DFT results

Within DFT-PBEsol, InIrLi<sub>2</sub> [F-43m, No. 216] is found to have a resistivity at 300 K of 7.5 μΩ cm.
Ruddlesden-Popper strontium orthotitanate (+3% shear strain between [100] and [001]) was studied in HISS, where its calculated band gap equals 4.25 eV. In experiments on unstrained Sr2TiO4 (Ruddlesden-Popper n=1 layered perovskite, tetragonal, I4/mmm), the band gap is 3.33 eV (powder, UV-Vis diffuse reflectance).
Within PET-OMAD-S+D3(BJ) (machine-learned potential), Br<sub>4</sub>ClI<sub>3</sub> [Imm2, No. 44] is found to have a shear modulus (Hill average) of 10.86 GPa, a Young's modulus (Hill average) of 26.27 GPa, a highest zone-centre vibration of the computed cell of 216.4 cm⁻¹, an energy of mixing from BrCl and BrI in the Cmcm structure of -8.421 meV/atom and a Poisson's ratio (Hill average) of 0.209.
Within DFT-HSE06, Mo<sub>3</sub>TaTi<sub>2</sub> [Cmmm, No. 65] (-1% uniaxial strain along [100]) is found to have a lowest optical phonon at the zone centre (negative if imaginary) of 108.2 cm⁻¹.
BrClFrI [R3m, No. 160] was studied in DFT-r2SCAN, where its lattice constant a equals 6.579 Å, its lattice constant c equals 12.79 Å, its density equals 4.836 g/cm³, its mean distance to the nearest neighbour equals 2.890 Å and its mean distance from I to its 2 nearest neighbours equals 2.641 Å.
strontium chloride [Pnma, No. 62] was studied in r2SCAN+D3(BJ), where its calculated band gap equals 6.14 eV. When SrCl2 (Fm-3m) is measured, the band gap is 7.5 eV (Cl K and L2).
GeO<sub>4</sub>Ti [I-4m2, No. 119] (-1.2% biaxial strain in the (110) plane) was studied in DFT-r2SCAN, where its static dielectric constant equals 16.3.
Within DFT (LDA), GST124 [R3m, No. 160] is found to have a formation energy of -0.08 eV per atom. As measured, GeSb2Te4 (phase not stated) has a formation enthalpy of -92 kJ/mol.
Within DFT-r2SCAN, Mg<sub>2</sub>Na<sub>2</sub>O<sub>7</sub>Si<sub>2</sub> [P-31m, No. 162] (remark: doubtful) is found to have a hole mass (harmonic mean over directions) of 1.710 m_e.
Au4AgIn [C2/m] (+0.8% uniaxial strain along [001]) was studied in PET-OMAD-S (machine-learned potential), where its volume equals 17.5 Å³ per atom.
Br<sub>4</sub>I<sub>2</sub>IrLiRb<sub>2</sub> [C2/m, No. 12] was studied in DFT-HSE06 (remark: doubtful: it includes the strain energy of another functional's geometry), where its energy of mixing from Rb2LiIrBr6 and Rb2LiIrI6 in the P-3m1 structure equals -0.878 meV/atom.
CrMo<sub>3</sub>Ru<sub>2</sub> [R-3m, No. 166] (+2.4% biaxial strain in the (11-20) plane) was studied in r2SCAN+SOC, where its volume equals 15.0 Å³ per atom.
MgO<sub>6</sub>PbTi<sub>2</sub> [Pmm2, No. 25] was studied in DFT-PBEsol, where its elastic Debye temperature equals 293.4 K.
BPt<sub>2</sub> [Pnnm, No. 58] was studied in DFT-PBEsol, where its bulk modulus equals 254 GPa.
AlCu<sub>6</sub>Zr [P4/mmm, No. 123] (on the lattice of ZrNi6Al) was studied in DFT-HSE06, where its density of states within about 0.2 eV of the Fermi level equals 0.352 states/eV per atom.
Ge<sub>2</sub>O<sub>6</sub>ScTa [Amm2, No. 38] was studied in HSE06+BSE, where its refractive index at 589 nm with excitons equals 2.376.
BiI<sub>6</sub>In<sub>2</sub>Li [R3, No. 146] was studied in HISS, where its mean electron effective mass equals 0.70 electron masses.
Within DFT-HSE06, CaNOY [P4/mmm, No. 123] is found to have a calculated band gap of 1.76 eV.
Within DFT (LDA), Au<sub>2</sub>NiPdSn<sub>8</sub> [I4/mmm, No. 139] is found to have a density of states within about 0.4 eV of the Fermi level of 0.463 states/eV per atom.
FeInRh<sub>2</sub> [R-3m, No. 166] was studied in DFT-r2SCAN (remark: not the ground state), where its volume equals 14.9 Å³ per atom.
Within PET-OMat-S (machine-learned potential), L10 MnPd (+2% uniaxial strain along [001]) (remark: doubtful: it relaxed to a cell whose proportions differ from the given one's by over 8%) is found to have a highest zone-centre vibration of the computed cell of 209.1 cm⁻¹, an energy relative to the unstrained cell of 0.489 meV/atom and a uniaxial stress, positive in tension of 0.426 GPa.
Bi<sub>2</sub>O<sub>6</sub>ZnZr [R3, No. 146] was studied in DFT-HSE06, where its calculated band gap equals 4.25 eV.
Pt<sub>3</sub>Ru<sub>5</sub> [P-6m2, No. 187] was studied in DFT-HSE06, where its density of states within about 0.2 eV of the Fermi level equals 0.859 states/eV per atom.
Within PET-OMat-S (machine-learned potential), RuZnZr<sub>2</sub> [P4/mmm, No. 123] is found to have a formation energy of -0.44 eV per atom.